Computed values

As measured, CdF2 (Fm-3m) has a C44 of 21.7 GPa (fluorite, single crystal, 300 K, ultrasonic). optB88-vdW predicts that fluorite CdF2 (space group Fm-3m) has a single-crystal elastic constant C33 of 175 GPa, a single-crystal elastic constant C44 of 19.6 GPa and a single-crystal elastic constant C66 of 19.6 GPa.
mBJ predicts that enargite-type copper thiophosphate (on the r2SCAN structure) has a calculated E_g of 1.5 eV.
In the lab, FeS2 (Pa-3) shows a volume of 13.24 Å³/atom (diffraction). GGA-PBE predicts that pyrite iron disulfide has a mean atomic volume of 13 Å³ per atom.
Measurements on Pt (Fm-3m) find a volume of 15.08 Å³/atom (diffraction). LAK gives platinum a mean atomic volume of 16 Å³ per atom.
HSE06+D3 gives HgCr2S4 (space group Fd-3m) (remark: D3 may have made this false; the highest of several) a zone-center LO phonon frequency of 402 cm⁻¹.
In the lab, K2Se (Fm-3m) shows a formation enthalpy of -1.3 eV/atom (cubic). GGA-PBEsol predicts that antifluorite potassium selenide (space group Fm-3m) has an enthalpy of formation of -1.1 eV atom⁻¹.
B3LYP predicts that K2Mg(CO3)2 (space group R-3m) has a mean atomic volume of 13 Å³ per atom.
When VB2 (P6/mmm) is measured, a = 3, c = 3.06 Å (C32). BEEF-vdW gives AlB2-type VB2 (space group P6/mmm) a unit-cell edge length a of 2.995 angstrom and a c of 3.029 angstrom.
revPBE+D3 gives tetragonal barium tungstate a single-crystal elastic constant C33 of 77.9 GPa, a single-crystal elastic constant C44 of 26.7 GPa and a single-crystal elastic constant C66 of 32.1 GPa.
In experiments on SrBi2Nb2O9 (Cmc21), the band gap is 3.43 eV (powder, UV-visible absorption edge). r²SCAN predicts that orthorhombic strontium bismuth niobate (space group Cmc21) has a calculated smallest direct gap of 2.80 eV.
SCAN predicts that tetragonal indium aluminum phosphide InAlP2 (space group I-42d) has a unit-cell edge length a of 5.675 angstrom and a c of 11.302 angstrom.
Experimentally, SbF3 (Ama2) has an optical gap of 4.3 eV (UV-vis-NIR absorption edge). r²SCAN0 predicts that orthorhombic antimony trifluoride (space group Ama2) has a calculated E_g of 6.9 eV.
Experimentally, Ti2AlN (P63/mmc) has a = 2.989, c = 13.614 Å (H phase, 298 K). GGA-PBE gives Ti2AlN (space group P63/mmc) a unit-cell edge length a of 2.993 angstrom and a c of 13.639 angstrom.
As measured, InNbO4 (P2/c) has a volume of 11.96 Å³/atom (diffraction). revPBE+D3 gives wolframite indium niobate a mean atomic volume of 12 Å³ per atom.
OFR2 gives spinel tin nitride (space group Fd-3m) a single-crystal elastic constant C33 of 267 GPa, a single-crystal elastic constant C44 of 130 GPa and a single-crystal elastic constant C66 of 130 GPa.
LDA predicts that cubic barium iridate (space group Pm-3m) has a spin moment per Ir atom of 0.00 μ_B.
Measurements on FeV2O4 (Fd-3m) find an ordered moment of 0.85 μB (spinel, for V). r²SCAN+D3 gives spinel FeV2O4 (remark: D3 may have made this false) a spin moment per Fe atom of 3.50 μ_B and a spin moment per V atom of 1.62 μ_B.
Experimentally, Ba2EuSbO6 (Fm-3m) has a volume of 15.29 Å³/atom (diffraction). r²SCANh gives double perovskite Ba2EuSbO6 a mean atomic volume of 15 Å³ per atom.
As measured, RbBr (Fm-3m) has a volume of 40.65 Å³/atom (diffraction). B3LYP predicts that B1 rubidium bromide has a mean atomic volume of 44 Å³ per atom.
When BeAl2O4 (Pnma) is measured, the band gap is 9.0 eV (chrysoberyl, single crystal). HSE gives chrysoberyl (beryllium aluminate) (on the r2SCAN structure) a calculated E_g of 8.3 eV.
vdW-DF3-opt2 gives andradite (Ca3Fe2Si3O12) a calculated E_g of 0.9 eV.
As measured, CdSe (P63mc) has a zone-centre LO phonon of 210 cm⁻¹ (hexagonal, 298 K). r²SCAN+rVV10, harmonic predicts that wurtzite cadmium selenide has a highest zone-centre mode frequency (LO/TO splitting included) of 207 cm⁻¹.
When RbF (Fm-3m) is measured, a = 5.63 Å (NaCl structure, x-ray diffraction). r²SCAN+D3 predicts that rocksalt rubidium fluoride has a unit-cell edge length a of 5.603 angstrom.
As measured, K2B4O7 (P-1) has a volume of 11.92 Å³/atom (diffraction). optB88-vdW gives triclinic potassium tetraborate (space group P-1) a mean atomic volume of 12 Å³ per atom.
LAK predicts that beta-iron selenide (space group P4/nmm) has a calculated smallest direct gap of 1.02 eV.
In experiments on LaAlO3 (R-3c), the volume is 11.05 Å³/atom (diffraction). HSE06+D3 gives rhombohedral perovskite lanthanum aluminate a mean atomic volume of 11 Å³ per atom.
vdW-DF2 predicts that monoclinic chromium tetraphosphide (space group C2/c) (remark: in its own antiferromagnetic order) has a net spin moment of 0.0 Bohr magnetons per atom.
As measured, SrF2 (Fm-3m) has a zone-centre TO phonon of 224 cm⁻¹ (fluorite, 100 K). r²SCAN+rVV10 predicts that cubic strontium fluoride has a long-wavelength transverse optical (TO) phonon frequency of 229 cm⁻¹.
rev-vdW-DF2 gives NaCl-type barium selenide an orientation-averaged shear modulus G of 22.6 GPa, an isotropic Young's modulus of 56.8 GPa, an aggregate Poisson's ratio of 0.257, a single-crystal elastic constant C11 of 92.4 GPa, a single-crystal elastic constant C12 of 12.4 GPa and a single-crystal elastic constant C13 of 12.4 GPa.
r²SCANh gives Heusler Rh2MnSn (space group Fm-3m) an enthalpy of formation of -0.7 eV atom⁻¹.
Experiment gives ZnAl2O4 (Fd-3m) a volume of 9.44 Å³/atom (diffraction). PBE+D3 predicts that zinc aluminate spinel (space group Fd-3m) has a mean atomic volume of 10 Å³ per atom.
evGW0 predicts that trigonal barium magnesium tantalate (space group P-3m1) (on the r2SCAN structure) has a calculated E_g of 5.7 eV.